NaPS₂ (space group C2/c) by GGA-PBEsol → mean electronic relative permittivity 7.148, long-wavelength refractive index (mean over directions) 2.674
CsAcSe₂ (space group R3̄m) by GGA-PBEsol → mean electronic relative permittivity 5.098, long-wavelength refractive index (mean over directions) 2.258, birefringence (extraordinary less ordinary index) -0.207
Mg2CdZnSe4 (space group Cm) by r²SCAN → mean electronic relative permittivity 5.186, long-wavelength refractive index (mean over directions) 2.277
RbCuZnSe₂ (space group Cmme) by GGA-PBEsol → mean electronic relative permittivity 5.840, long-wavelength refractive index (mean over directions) 2.417
YSc₂In₂N₅ (space group Cm) by r²SCAN+D3(BJ) → mean electronic relative permittivity 8.380, long-wavelength refractive index (mean over directions) 2.895
LaAlF6 (space group Fm-3m) by AM05 → mean electronic relative permittivity 1.972, long-wavelength refractive index (mean over directions) 1.404, birefringence (extraordinary less ordinary index) 0.000
Ba₃HfTi₂O₉ (space group P3̄m1) by LDA → mean electronic relative permittivity 5.993, long-wavelength refractive index (mean over directions) 2.448, birefringence (extraordinary less ordinary index) -0.010
Ba₄SrO₅ (space group I4/m), +1.12% shear strain between [110] and [001] by AK13 → mean electronic relative permittivity 3.647, long-wavelength refractive index (mean over directions) 1.910
Zn2AlBiO6 (space group R3), -1% biaxial strain in the (11-20) plane by GGA-PBEsol (remark: doubtful) → mean electronic relative permittivity 5.764, long-wavelength refractive index (mean over directions) 2.401
LuIn2GaN4 (space group P3m1) by GGA-PBEsol (remark: doubtful: two programs disagree under PBEsol) → mean electronic relative permittivity 7.532, long-wavelength refractive index (mean over directions) 2.744
SnSiO₄ (space group P6₃) by r²SCAN+D3(BJ) → mean electronic relative permittivity 2.357, long-wavelength refractive index (mean over directions) 1.535, birefringence (extraordinary less ordinary index) -0.014
SrCa2As2 (space group P-3m1), +2.4% biaxial strain in the (0001) plane, other dimensions held by PBEsol+D3(BJ) → mean electronic relative permittivity 7.518, long-wavelength refractive index (mean over directions) 2.742, birefringence (extraordinary less ordinary index) 0.118
KTlO₂ (space group P6₃/mmc) by AK13 → mean electronic relative permittivity 4.218, long-wavelength refractive index (mean over directions) 2.054
Ca₃SiO₅ (space group P4̄3m) by r²SCAN → mean electronic relative permittivity 3.112, long-wavelength refractive index (mean over directions) 1.764, birefringence (extraordinary less ordinary index) 0.000 [experiment: Ca3SiO5 (alite): refractive index 1.718 (at 589 nm); Ca3SiO5 (phase not stated): size of the birefringence 0.009]
Mg₂CdZnS₄ (space group P4̄2m) by GGA-PBEsol → mean electronic relative permittivity 5.051, long-wavelength refractive index (mean over directions) 2.248, birefringence (extraordinary less ordinary index) -0.033
Ag2VPO6 (space group C2/m), at 4 GPa by r²SCAN+D3(BJ)-ATM → mean electronic relative permittivity 4.795, long-wavelength refractive index (mean over directions) 2.190
Rb₅AgSOTe (space group P4mm) by r²SCAN+D3(BJ)-ATM → mean electronic relative permittivity 3.085, long-wavelength refractive index (mean over directions) 1.756
La2O2S (space group Pnnm) by GGA-PBEsol → mean electronic relative permittivity 5.815, long-wavelength refractive index (mean over directions) 2.412 [experiment: La2O2S (P-3m1): electronic permittivity 4.67, refractive index 2.21]
HfTi₂SiC₄ (space group P3m1), -0.8% biaxial strain in the (0001) plane by r²SCAN (remark: doubtful) → mean electronic relative permittivity 14.27, long-wavelength refractive index (mean over directions) 3.778
Fr₂AgBiCl₆ (space group Fm3̄m) by r²SCAN+D3(BJ)-ATM → mean electronic relative permittivity 3.901, long-wavelength refractive index (mean over directions) 1.975, birefringence (extraordinary less ordinary index) 0.000
LaCN₂Cl (space group P2₁/m) by GGA-PBEsol → mean electronic relative permittivity 4.907, long-wavelength refractive index (mean over directions) 2.215
Rb₂PI₅ (space group I4mm) by GGA-PBEsol → mean electronic relative permittivity 4.808, long-wavelength refractive index (mean over directions) 2.193
InAl2P2As (space group P3m1) by GGA-PBEsol (remark: doubtful) → mean electronic relative permittivity 9.834, mean lattice thermal conductivity at 300 K 20.48 W/(m K), lattice thermal conductivity across the c axis at 300 K 24.03 W/(m K), lattice thermal conductivity along the c axis at 300 K 13.38 W/(m K), mean lattice thermal conductivity at 300 K with a single isotope of each element 20.50 W/(m K), long-wavelength refractive index (mean over directions) 3.136
PbCd₂S₃ (space group Imm2) by N12 → mean electronic relative permittivity 5.980, long-wavelength refractive index (mean over directions) 2.445
YSF (space group P6̄m2) by r²SCAN → mean electronic relative permittivity 5.269, long-wavelength refractive index (mean over directions) 2.295, birefringence (extraordinary less ordinary index) 0.025
R-Nb₂O₅, -3% uniaxial strain along [001], other dimensions held by SG4 → mean electronic relative permittivity 5.531, long-wavelength refractive index (mean over directions) 2.352 [experiment: unstrained Nb2O5 (B, C2/c): refractive index 2.64 (at 632.8 nm)]
K₆OTe₂ (space group Fm3̄m) by r²SCAN → mean electronic relative permittivity 3.785, long-wavelength refractive index (mean over directions) 1.946, birefringence (extraordinary less ordinary index) 0.000
MgCdSeS (space group Pc) by r²SCAN+D4 → mean electronic relative permittivity 5.115, long-wavelength refractive index (mean over directions) 2.262
BeCu₂Cl₄ (space group I4̄2m) by GGA-PBEsol → mean electronic relative permittivity 3.873, long-wavelength refractive index (mean over directions) 1.968, birefringence (extraordinary less ordinary index) -0.024
Al₃GaC₂O₂ (space group Fmm2), +0.8% uniaxial strain along [010] by GGA-PBEsol (remark: doubtful) → mean electronic relative permittivity 5.867, long-wavelength refractive index (mean over directions) 2.422
chalcopyrite MgSiAs₂ (space group I4̄2d) by GGA-PBEsol (remark: doubtful) → mean electronic relative permittivity 10.29, long-wavelength refractive index (mean over directions) 3.207
RbKAu₂Se₂ (space group Amm2) by r²SCAN+D3(BJ)-ATM → mean electronic relative permittivity 4.484, long-wavelength refractive index (mean over directions) 2.118